Simulation summary

AlMn8Nb3 [Cm]
functional: r2SCAN
V/N: 14.3 Å³ per atom

Sr2TiPt4Ga3 [P-4m2]
functional: r2SCAN
V/N: 19.7 Å³ per atom

Ag7Pd3 [C2/m]
functional: r2SCAN
V/N: 16.5 Å³ per atom

CdCu3Cl8 [C2/m]
functional: r2SCAN+U+rVV10
V/N: 21.9 Å³ per atom

Na2PtRh2Se6 [C2/m]
functional: r2SCAN
V/N: 22.4 Å³ per atom

ZnIr4Hf2Sc [R-3m]
functional: r2SCAN
V/N: 16.3 Å³ per atom

Cu9Mg2Pr [P63/mmc]
functional: r2SCAN
V/N: 14.6 Å³ per atom

Cu2Y5Te2 [Cmce]
functional: r2SCAN+rVV10
V/N: 25.7 Å³ per atom

ZnCoFe2C [C2/m]
functional: r2SCAN
V/N: 11.0 Å³ per atom

Sr3Ge3Si [C2/m]
functional: r2SCAN
V/N: 26.6 Å³ per atom

SrCoSn2 [Cmcm]
functional: r2SCAN
V/N: 23.7 Å³ per atom

Cu3Fe(PO4)4 [Pm]
functional: r2SCAN+U
V/N: 12.4 Å³ per atom

KWCl6 [C2/c]
functional: r2SCAN+U+rVV10
V/N: 25.5 Å³ per atom

Zr4PdZn [P4/mmm]
functional: r2SCAN
V/N: 20.1 Å³ per atom

K2TeSe4 [C2/m]
functional: r2SCAN+rVV10
V/N: 29.6 Å³ per atom

Pt4Mg3Sc2 [C2/m]
functional: r2SCAN
V/N: 16.9 Å³ per atom

CdInAlTeSe3 [P1]
functional: r2SCAN+rVV10
V/N: 28.5 Å³ per atom

La5CaSb6 [C2/m]
functional: r2SCAN+rVV10
V/N: 34.5 Å³ per atom

K2SnTe3 [Cmce]
functional: r2SCAN+rVV10
V/N: 35.7 Å³ per atom
observed: volume 36.01 Å³/atom (170 K, diffraction)

Ba2Ca3Al3Ge4 [P-62m]
functional: r2SCAN
V/N: 27.6 Å³ per atom

TlRbAs2O6 [C2/c]
functional: r2SCAN
V/N: 17.8 Å³ per atom

Ba2SrRe2O9 [R-3m]
functional: r2SCAN
V/N: 13.6 Å³ per atom

Ba3Pu2O7 [I4/mmm]
functional: r2SCAN
V/N: 17.9 Å³ per atom

Pt4Rh4Cr [I4/mmm]
functional: r2SCAN
V/N: 14.3 Å³ per atom